Calculations on SrBi₂O₆ (#162) (+1.5% (101̄0) biaxial strain) with SCAN+rVV10 yield an energy relative to the unstrained cell of 2.122 meV/atom and a mean in-plane stress, positive in tension of 1.663 GPa.

With HSE06+D3, we obtain for CIN (#160) (under 3 GPa pressure) (remark: without LO-TO splitting) a highest zone-center phonon of 2312 cm-1. Experimentally, CIN (R3m) at ambient pressure has a highest zone-centre phonon of 2172 cm⁻¹ (78 K, Raman).

With r2SCAN meta-GGA, we obtain for CaLuS₂ (#123) a volume of 21 Å³/atom.

Calculations on CuNCO (#11) with MGGAC yield a hole mass (harmonic mean over directions) of 1.625 m_e.

Calculations on Cs3F2Cl (P-3m1) with HSE06 hybrid DFT yield a lattice constant a of 4.481 Å, a lattice constant c of 11.16 Å, a density of 4.039 g/cm³ and a mean distance to the nearest neighbour of 3.137 Å.

Calculations on AgZnAsO4 (I-4) (-0.75% biaxial strain in the (001) plane) with r2SCAN meta-GGA yield an energy relative to the unstrained cell of 0.309 meV/atom and a mean in-plane stress, positive in tension of -0.456 GPa.

With AM05, we obtain for MgZnTe2 (P-4m2) (+0.5% biaxial strain in the (100) plane) an energy relative to the unstrained cell of 0.471 meV/atom and a mean in-plane stress, positive in tension of 0.380 GPa.

With r2SCAN meta-GGA, we obtain for ScInN2 (Pmmn) (at 4 GPa) a volume of 12 Å³/atom.

With DFT (PBEsol), we obtain for Pt₂AuMg₃ (#123) (under 3 GPa pressure) (remark: without LO-TO splitting) a highest zone-center phonon of 330 cm-1.

With HISS, we obtain for TaV₃Mo₄ (#47) a density of states within about 0.2 eV of the Fermi level of 0.596 states/eV per atom.

With HSE06 hybrid DFT, we obtain for Hf₃ZrGe₄Sb₄ (#107) (under 3 GPa pressure) a density of states within about 0.4 eV of the Fermi level of 0.267 states/eV per atom.

Calculations on In5P2Sb3 (Imm2) with HISS+SOC yield a computed band gap of 0.5 eV.

Calculations on TiTe₂ (#60) with HSE12+SOC yield a volume of 27 Å³/atom. Measurements on TiTe2 (P-3m1) find a volume of 26.76 Å³/atom (diffraction).

With r2SCAN+SOC, we obtain for BaPdZn2 (R-3m) (+3.6% biaxial strain in the (0001) plane, other dimensions held) a computed band gap of 0.0 eV.

With mBEEF, we obtain for BaRh₃B₂ (#191) (+2% (0001) biaxial strain) a density of states within about 0.2 eV of the Fermi level of 0.273 states/eV per atom, an energy relative to the unstrained cell of 12.37 meV/atom and a mean in-plane stress, positive in tension of 7.472 GPa.

With r2SCAN meta-GGA, we obtain for HfTe (#186) an energy relative to the P-6m2 structure of 521.5 meV/atom.